(112̄0)-oriented ordered Mg₀.₅Zn₀.₅O surface (R3m, #160), t_film = 8.2 Å / DFT (PBE) / electron affinity 3.61 eV
Al₂AsGa₆P₇ (P3m1, #156), neutral gallium vacancy (V_Ga) (site 5 of 6), 48-atom supercell, referenced to the pure elements / r2SCAN meta-GGA / formation energy 4.70 eV
TaSe2 (P63/mmc), sheet, 3 layers / optB88-vdW / cleavage energy 0.42 J/m²
BrCl₂P₃Zn₆ (P31m, #157) / PBE+D3(BJ) / formation energy -0.42 eV per atom
C₂SiTi (P3m1, #156) / HSE06 hybrid DFT / calculated smallest direct gap 1.690 eV
monazite-type lead chromate / DFT (PBEsol) / lattice constant a 6.750 Å / lattice constant b 7.407 Å / lattice constant c 8.669 Å / density 6.195 g/cm³ / mean distance to the nearest neighbour 1.792 Å / β of the conventional cell 126.9 °; vs lab value: b = 7.438 Å (single crystal, single-crystal X-ray diffraction, on the paper's own axes), density 6.12 g/cm³ (crocoite, artificial)
Ge (Ia-3), As substituting for Ge, 1 in 32 / MACE-MPA-0 (machine-learned potential) / substitution energy -0.17 eV
NbS₃SeW (P3m1, #156), neutral niobium antisite on the selenium site (Nb_Se), biaxially strained by +2% in the (0001) plane, cell of 24 atoms / PBE+D3(BJ) / mean outward shift of the defect site's first shell of neighbours -0.053 Å / largest shift of a host atom 0.164 Å
AlAsGaIn₂P₃ (Pmm2, #25) / r2SCAN meta-GGA / mean electronic relative permittivity 9.365 / long-wavelength refractive index (mean over directions) 3.060
Na₃Pb₂ (C2/m, #12) / DFT-LDA / shortest distance between two atoms 3.243 Å
Hf3ZrSe8 (C2/m), sheet, 1 layer / PBE+D3(BJ) / electron affinity 5.03 eV
Br₅ClCs₂Pb₂ (I4/mmm, #139) / DFT (PBEsol) (remark: doubtful: the cell and its end members may not have kept one structure) / energy of mixing from CsPbBr3 and CsPbCl3 in the Pm-3m structure 1.109 meV/atom
LaNb₂O₈Y (C2, #5), neutral lanthanum antisite on the niobium site (La_Nb) (site 2 of 2), 24 atoms per supercell / HSE06@PBE / calculated widest gap near the Fermi level 3.059 eV / calculated gap between filled and empty levels 1.849 eV / net spin moment of the cell 2 μB / largest spin moment on one atom 0.292 μB
(100)-oriented disilicon carbide surface (Imm2, #44), t_film = 8.1 Å / DFT (PBE) / mean distance to the nearest neighbour 1.950 Å / distance between the film's outermost nuclei 7.769 Å / shortest distance between two atoms 1.810 Å
(100)-oriented Al₃As₂P surface (I4̄m2, #119), t_film = 10.0 Å / PBEsol+D3(BJ) (remark: doubtful: it includes the strain energy of another functional's geometry) / surface energy 1.17 J/m²
B₂Co₃Y (P6/mmm, #191), neutral cobalt antisite on the boron site (Co_B), 36-atom supercell, referenced to the pure elements / MACE-MPA-0 (machine-learned potential) / formation energy 2.35 eV
ordered MoTe₀.₅S₁.₅ (Cm, #8), 2D slab, 2L / PET-OMat-S+D3(BJ) (machine-learned potential) / cleavage energy 0.55 J/m²
ZrTiGe2Si2 (C2), Al substituting for Si (10-fold site), 12.5% Al / r2SCAN meta-GGA / density of states within about 0.4 eV of the Fermi level 0.360 states/eV per atom
B₄HfSc (Immm, #71) / DFT-LDA / density of states within about 0.4 eV of the Fermi level 0.195 states/eV per atom
CaMg₃ (Fm3̄m, #225), cadmium at the magnesium position (Cd_Mg) (next to 8 Mg), 1 out of 24 / DFT (PBEsol) / substitution energy -0.28 eV
RuCu2Al6 (P-3m1), Mn substituting for Cu, 1 in 8 / DFT (PBEsol) / density of states within about 0.4 eV of the Fermi level 0.434 states/eV per atom / spin polarisation near the Fermi level -1.65 % / net spin moment of the cell 2.238 μB / largest spin moment on one atom 2.042 μB
Br₂CsGeI (Pm, #6), neutral iodine vacancy (V_I), 30 atoms per supercell / DFT (PBE) (remark: doubtful: the moment doesn't fit the electron count, so bands are partly filled on this k-mesh) / net spin moment of the cell 0.751 μB / largest spin moment on one atom 0.387 μB
(101)-oriented C16 NiZr₂ surface (I4/mcm, #140), t_film = 4.1 Å / EAM (force field) / surface energy 1.96 J/m²
Hf₃S₅Se₃Zr (Pm, #6), 2D slab, 2L / HSE06@PBE / electron affinity 4.84 eV
(100)-oriented Al₂As₂InP surface (Imm2, #44), t_film = 6.1 Å / rSCAN (remark: doubtful: it includes the strain energy of another functional's geometry) / surface energy 0.84 J/m²
(110)-oriented 3C-silicon carbide surface, 6.2 Å slab, dangling bonds saturated with H / r2SCAN meta-GGA / electron affinity 2.48 eV
(001)-oriented ordered Ge₀.₅Si₀.₅O₂ surface (P2/c, #13), t_film = 9.3 Å / HSE03 / electron affinity 3.89 eV
(0001)-oriented α-quartz silica surface (P3₁21, #152), t_film = 12.9 Å / optB88-vdW / electron affinity 4.89 eV; vs lab value: SiO2 (amorphous): electron affinity 0.9 eV (298 K)
NbO₈TaTi₂ (Immm, #71) / DFT (PBE) / volume 11.4 Å³ per atom
pyrite-type palladium diarsenide / r2SCAN meta-GGA / density of states within about 0.4 eV of the Fermi level 0.173 states/eV per atom
(100)-oriented AgCuIn₄ surface (I422, #97), t_film = 10.1 Å / DFT (PBEsol) / density of states within about 0.2 eV of the Fermi level 0.488 states/eV per atom
ordered W₀.₅Mo₀.₅Te₂ (P6̄m2, #187), neutral molybdenum vacancy (V_Mo), 24-atom supercell, referenced to the pure elements / PET-OMat-S (machine-learned potential) (remark: doubtful: it includes the strain energy of another functional's geometry) / formation energy 2.89 eV